Simulation summary

HfZr₂Rh₆Ga₃ (space group Immm), at a pressure of 5 GPa
functional: GGA-PBEsol
lowest optical phonon frequency at Γ (imaginary shown as negative): 103.2 cm⁻¹

GaAl6P4As3 (space group R3m), +2% biaxial strain in the (11-20) plane
functional: r²SCAN
remark: without LO-TO splitting
highest optical phonon frequency at Γ: 454 cm⁻¹

Ba3Sb2S4Te2 (space group R-3m)
functional: HISS+SOC
calculated smallest direct gap: 0.862 eV

GaAlBAs₃ (space group Imm2)
functional: PBEsol+D3(BJ)-ATM
remark: without LO-TO splitting
highest optical phonon frequency at Γ: 590 cm⁻¹

KCuCl₂ (space group I4̄2d), +1.5% (001) biaxial strain, out-of-plane dimension fixed
functional: CHGNet 0.3.0 (machine-learned potential)
energy relative to the unstrained structure: 2.172 meV per atom
mean in-plane normal stress in the tension-positive convention: 0.847 GPa

Ga₃As₂Sb (space group P31m)
functional: GGA-PBEsol
cell volume per atom: 25 Å³/atom

NbTiMo₂ (space group Imm2)
functional: GGA-PBEsol
polycrystalline Poisson's ratio ν (Hill average): 0.343
longitudinal wave speed cL in a polycrystal: 5.896 km/s
vt (polycrystal): 2.883 km/s
ΘD (elastic): 383.6 K

VNbCN (space group I4₁md)
functional: SevenNet-l3i5 (machine-learned potential)
GH: 111.0 GPa
E_VRH: 294.1 GPa
C11: 631.8 GPa
C12: 151.6 GPa
C13: 146.5 GPa
C33: 408.0 GPa

VCoSi (space group P6̄2m)
functional: HISS
total magnetic moment per atom: 0.9 Bohr magnetons per atom

ZrMoRu (space group I4mm)
functional: GGA-PBEsol
lowest optical phonon frequency at Γ (imaginary shown as negative): 141.7 cm⁻¹
ab-plane electron-phonon resistivity at 300 K: 32.85 micro-ohm cm
phonon resistivity ρph parallel to c at T = 300 K: 52.06 micro-ohm cm
electron-phonon coupling strength λ: 0.618
mean free path of electrons at 300 K: 3.972 nm

Ta₂NbN₃ (space group P6₃/mmc)
functional: LDA
formation energy from the elements: -1.4 eV/atom

TiWCrC₃ (space group P3m1), using the TiWTaC₃ cell parameters
functional: N12
near-Fermi-level density of states (DOS, window half-width ≈ 0.2 eV): 0.502 states/eV per atom
spin polarization near the Fermi level: 21.04 %
highest spin moment of any atom: 1.812 Bohr magnetons

ScGaAl₂N₄ (space group Cmmm)
functional: TM
calculated smallest direct gap: 2.326 eV

BeHg3Te4 (space group P-4m2)
functional: GGA-PBEsol
remark: without LO-TO splitting
highest optical phonon frequency at Γ: 413 cm⁻¹

titanium trisulfide (space group Cmcm), (010) biaxial strain, ε = +1.5%
functional: HSEsol
calculated electronic band gap: 1.0 eV
lab value: unstrained TiS3 (P21/m): band gap = 1.0 eV

LaRuCuB₂ (space group I4̄m2)
functional: HSE06
calculated electronic band gap: 0.0 eV